Calculated properties

potassium trifluoroargentate(II) (KAgF$_{3}$) (Pnma) was studied in r2SCAN meta-GGA, where its maximum spin moment within an atomic sphere equals 0.46 Bohr magnetons, its mean spin-splitting energy over the uppermost 1 eV of the occupied bands equals 0.003 eV, its mean spin splitting ⟨ΔE$_{s}$⟩ of the empty bands (lowest 1 eV) equals 0.00 eV and its energy difference E$_{non}$-AM − E$_{AM}$ between the most stable non-altermagnetic and altermagnetic orders equals 0.4 meV per magnetic atom. When it is measured, the ordered moment is 0.47 μB (for Ag, give or take 0.15, at 2 K, by neutron diffraction, on a powder).